| Formula | Symmetry | Case | Method | Remark | Result | experiment |
|---|---|---|---|---|---|---|
| BiNa6SbO8 | P2, #3 | - | LDA | doubtful: it includes the strain energy of another functional's geometry | ΔHf -1.78 eV/atom | - |
| TaCo2Ag | Fm-3m | on the lattice of TaRu2Ag | PBE | - | average band velocity magnitude at EF 2.668 10⁵ m/s; highest spin moment of any atom 0.000 Bohr magnetons | - |
| CSi5 | Imm2, #44 | - | MACE-MPA-0 (machine-learned potential) | doubtful: it relaxed to a cell whose proportions differ from the given one's by over 8% | ΔHf 0.17 eV/atom | - |
| Hg2MgN2 | P-3m1, #164 | - | PBE+D3 | doubtful: it includes the strain energy of another functional's geometry | ΔHf 0.58 eV/atom | - |
| Pd2TeSeS2 | - | two-dimensional crystal, -1% equibiaxial in-plane strain | PBE0@PBE | doubtful | ionisation energy 6.27 eV | - |
| Sc2Y2BN5 | R3m, #160 | - | PBEsol | - | cell volume per atom 11.2 Å3/atom | - |
| MnIrS4 | P2_1/c, #14 | - | PBEsol | - | calculated density 7.539 g/cm³; average nearest-neighbour interatomic distance 2.233 Å; unit-cell parameter a 5.491 Å; unit cell dimension b 5.486 Å; c 5.489 Å; cell angle beta (conventional cell) 90.36 ° | - |
| PdPtSi | P6_3/mmc, #194 | - | SevenNet-l3i5 (machine-learned potential) | without LO-TO splitting | highest Γ-point phonon frequency 349 cm^-1 | - |
| A15 vanadium-gallium | Pm-3n, #223 | +1.5% strain applied along the [001] axis | PBE | - | calculated bandgap 0.00 eV | unstrained V3Ga (β, Cr3Si type, Pm-3n): band gap = 0 eV (a metal, no gap) |
| TaMo3S8 | P-6m2, #187 | - | PBE+D3(BJ) | - | calculated density 5.690 g/cm³; average nearest-neighbour interatomic distance 2.417 Å; unit-cell parameter a 3.189 Å; c 24.03 Å; avg. NN distance at the Ta site (6 neighbors) 2.444 Å | - |
| trigonal Te | P3121 | +1.6% biaxial strain in the (0001) plane | PBE+D3(BJ) | - | unit-cell parameter a 4.379 Å; c 5.902 Å; calculated density 6.486 g/cm³; average nearest-neighbour interatomic distance 2.909 Å; smallest first-neighbour distance of tellurium 2.909 Å; distance from tellurium to the furthest atom in its first coordination sphere 2.909 Å | unstrained Te (hexagonal-rhombohedral, metallic, P3121): density = 6.24 g/cm³; unstrained Te (trigonal, P3121): a = 4.457, c = 5.929 Å (300 K) |
| BaSiSb2 | P3m1 | - | PBEsol | - | ΔHf 0.05 eV/atom | - |
| L10 FePt | P4/mmm, #123 | - | PW91 | - | average DOS within approximately ±0.2 eV of the Fermi level 0.666 states/eV per atom; average band velocity magnitude at EF 5.058 10⁵ m/s; degree of spin polarisation around EF -40.65 %; highest spin moment of any atom 2.905 Bohr magnetons | ordered moment = 2.8 μB (for Fe, by neutron diffraction, on a bulk sample) |
| MoNbN2 | Imm2, #44 | under biaxial strain of +3% in the (001) plane | LDA | - | average DOS within approximately ±0.2 eV of the Fermi level 0.380 states/eV per atom | - |
| cubic perovskite strontium zirconium trioxide | - | - | PBEsol | - | cell volume per atom 14.1 Å3/atom | SrZrO3 (Pnma): volume = 13.79 Å³/atom (diffraction) |
| ordered InTe0.5Se0.5 | P-6m2, #187 | - | r²SCAN+D3(BJ) | - | ΔHf -0.54 eV/atom | - |
| BiSbSe3 | - | two-dimensional crystal, +4% equibiaxial in-plane strain | HSE06 | doubtful | ionisation energy 6.20 eV | - |
| ZnMg5Se6 | Cmmm, #65 | - | MACE-MPA-0 (machine-learned potential) | without LO-TO splitting | highest Γ-point phonon frequency 208 cm^-1 | - |
| AlAgSi2N4 | I-4, #82 | - | PBE+D2 | - | reciprocal of the direction-averaged inverse hole effective mass 1.055 m₀ | - |
| copper | - | - | PBE | - | C44 77.39 GPa; VRH Poisson's ratio 0.341; longitudinal acoustic velocity (polycrystalline average) 4.935 km/s; aggregate shear-wave velocity VS 2.426 km/s; Debye characteristic temperature from elastic data 353.7 K | C44 = 75.4 GPa (cubic, single crystal, 298 K), Poisson's ratio = 0.33 (fcc, polycrystal), longitudinal speed of sound = 4.6 km/s (commercially pure copper M2), transverse speed of sound = 2.325 km/s (polycrystal, 295 K), Debye temperature = 310 K (fcc, approximate, temperature dependent) |
| Zn3CdSSe3 | R3m, #160 | +2% strain applied along the [1-100] axis | PBEsol | - | calculated smallest direct gap 0.962 eV | - |
| Zr3N2O3 | Cmcm, #63 | at p = 6 GPa | PBE | doubtful | cell volume per atom 14.0 Å3/atom | - |
| stannic sulfide | Fd-3m, #227 | - | PBEsol | - | calculated smallest direct gap 1.161 eV | SnS2 (CdI2 type (C6), P-3m1): smallest direct gap = 2.88 eV (direct transition, optical absorption) |
| SnSTe | R3m, #160 | constrained to the ReSTe lattice | PBE+D3(BJ) | - | average DOS within approximately ±0.2 eV of the Fermi level 0.481 states/eV per atom; average band velocity magnitude at EF 8.635 10⁵ m/s | - |